Q: What does DFT-LDA give for α-quartz SiO2 (P3221) ((0001) in-plane biaxial strain of +0.5%)?
A: The electron band mass is 0.50 m_0.
Measurements on SiO2 (amorphous) find an electron mass of 0.5 m_e (film, tunnelling effective mass, thermally grown thin oxide, Fowler-Nordheim tunnelling).

Task: estimate the DFT (PBEsol) result for CoAl (R-3m) (+1.5% uniaxial strain along [11-20], other dimensions held).
Answer: density of states within about 0.2 eV of the Fermi energy 0.888 states/eV per atom, Fermi velocity averaged over the Fermi surface 3.470 10⁵ m/s, spin polarization P close to the Fermi level -30.62 %, largest on-site spin moment 0.660 Bohr magnetons, strain energy E_s 2.005 meV atom⁻¹ and σ (uniaxial, tension positive) 3.680 GPa

Q: What does PW91 give for TaNbN2 (Pmma) (-0.5% uniaxial strain along [010])?
A: The density of states within about 0.2 eV of the Fermi energy is 0.182 states/eV per atom.

Q: What does DFT (PBEsol) give for NbReP (Pnma) (same cell size and shape as NbMnP)?
A: The density of states within about 0.4 eV of the Fermi energy is 0.721 states/eV per atom.

Task: estimate the DFT (PBE) result for a sheet of TaSe2.
Answer: lowest optical-branch frequency at the BZ center (negative for an imaginary mode) 131.9 cm-1

Task: estimate the SevenNet-l3i5 (machine-learned potential) result for SnSi4C2Ge3 (Cm) (+2% uniaxial strain along [001]).
Answer: mean atomic volume 17.8 A^3/atom

Q: What does DFT (PBEsol) give for ZrRuSi (P-62m) (pressurized to 6 GPa)?
A: The volumetric change is -2.698 %.

Task: estimate the MACE-MPA-0 (machine-learned potential) result for NbV (Cmmm) (-2.4% biaxial strain in the (010) plane).
Answer: mean atomic volume 15.6 A^3/atom

Q: What does DFT (PBE) give for In3Al2As3P2 (R3m)?
A: The E_form is -0.32 eV per atom.

Q: What does DFT (PBE) give for In2GaAlP4 (Pm)?
A: The density is 3.982 g/cm3, the mean NN distance is 2.431 Å, the lattice constant a is 6.644 Å, the lattice parameter b is 4.030 Å, the cell length c is 7.011 Å and the β angle of the conventional unit cell is 90.02 deg.

Task: estimate the DFT (PBEsol) result for MgZn4Se3Te2 (R3m) (same cell size and shape as MgCd4Se3Te2) (remark: doubtful: the gap is so narrow that the bands may be inverted).
Answer: electron band mass 0.06 m_0

Q: What does r2SCAN+rVV10 give for rutile-type ZrO2 (P42/mnm)?
A: The E_form is -3.73 eV per atom.
Measurements on ZrO2 (phase not stated) find a formation enthalpy of -258.2 kcal/mol, or -3.732 eV/atom (298 K).

Task: estimate the DFT (PBEsol) result for Sr2NbTiO6 (P4/mmm).
Answer: elastic stiffness c33 361.4 GPa and elastic stiffness c44 86.62 GPa

Task: estimate the r2SCAN meta-GGA result for ScYAl2O6 (P-3m1).
Answer: mean atomic volume 11.1 A^3/atom

Task: estimate the DFT (PBEsol) result for NaKTa2O6 (R3) (pressurized to 2 GPa).
Answer: mean atomic volume 12.3 A^3/atom

Q: What does DFT (PBE) give for WMo2VS8 (Imm2) (sheared by +0.75% between the [001] and [010] axes)?
A: The density of states within about 0.4 eV of the Fermi energy is 0.230 states/eV per atom.

Q: What does PBE+D3(BJ) give for InAs (P63/mmc)?
A: The mean atomic volume is 23.1 A^3/atom.
Experiment gives InAs (F-43m) a volume of 27.79 Å³/atom (diffraction).

Q: What does DFT (PBEsol) give for Pb5SSe2Te2 (R3m) (-1.2% biaxial strain in the (0001) plane)?
A: The lattice constant a is 4.330 Å, the cell length c is 54.32 Å, the density is 8.367 g/cm3, the mean NN distance is 3.051 Å, the minimum first-shell distance around Se is 3.043 Å and the first-shell Se bond distance (max.) is 3.057 Å.

Q: What does DFT-LDA give for MgInGe (F-43m)?
A: The lowest optical-branch frequency at the BZ center (negative for an imaginary mode) is 129.7 cm-1.

Q: What does DFT-LDA give for K2NiF4-type Rb2MnF4?
A: The largest on-site spin moment is 4.751 Bohr magnetons.

Q: What does SCAN give for BaSrNb2O6 (P4/mmm) (remark: doubtful)?
A: The density of states within about 0.2 eV of the Fermi energy is 0.247 states/eV per atom.

Task: estimate the DFT (PBE) result for BaTi2SnS6 (P4/mmm).
Answer: density of states within about 0.2 eV of the Fermi energy 0.268 states/eV per atom

Q: What does r2SCAN meta-GGA give for an ultrathin sheet of NbS2Br2?
A: The calculated direct band gap is 1.910 eV.

Task: estimate the DFT (PBEsol) result for KCuTiN2 (P-4m2) (+0.5% biaxial strain in the (001) plane).
Answer: mean atomic volume 15.7 A^3/atom

Q: What does DFT (PBEsol) give for Ba2HfZrO6 (P4/mmm) (+1.5% uniaxial deformation along [100])?
A: The calculated direct band gap is 3.156 eV.

Task: estimate the rev-vdW-DF2 result for Sn2Ge2SSe3 (Pm) (-2.4% uniaxial deformation along [100]).
Answer: strain energy E_s 1.153 meV atom⁻¹ and σ (uniaxial, tension positive) -0.599 GPa

Task: estimate the r2SCAN meta-GGA result for CsKGe2Br6 (Pm).
Answer: density 3.623 g/cm3, mean NN distance 2.701 Å, lattice constant a 6.199 Å, lattice parameter b 7.505 Å, cell length c 8.195 Å and β angle of the conventional unit cell 106.7 deg

Task: estimate the DFT (PBEsol) result for Sn5Si7 (Cm).
Answer: mean atomic volume 25.5 A^3/atom

Task: estimate the r2SCAN+rVV10 result for Mo2Se3Te (P3m1) (remark: doubtful: it includes the strain energy of another functional's geometry).
Answer: E_form -0.61 eV per atom

Q: What does DFT (PBEsol) give for PdPtTe2 (P-3m1) (at 1 GPa)?
A: The lattice constant a is 4.193 Å, the cell length c is 5.589 Å, the density is 10.86 g/cm3, the mean NN distance is 2.782 Å, the minimum first-shell distance around Pd is 2.794 Å and the first-shell Pd bond distance (max.) is 2.813 Å.

Task: estimate the RPBE result for PtPd4CoSi3 (Pm).
Answer: magnetic moment per atom 0.13 Bohr magnetons per atom

Q: What does DFT (PBEsol) give for Mo9PtNiCu (P4mm)?
A: The density of states within about 0.4 eV of the Fermi energy is 0.762 states/eV per atom.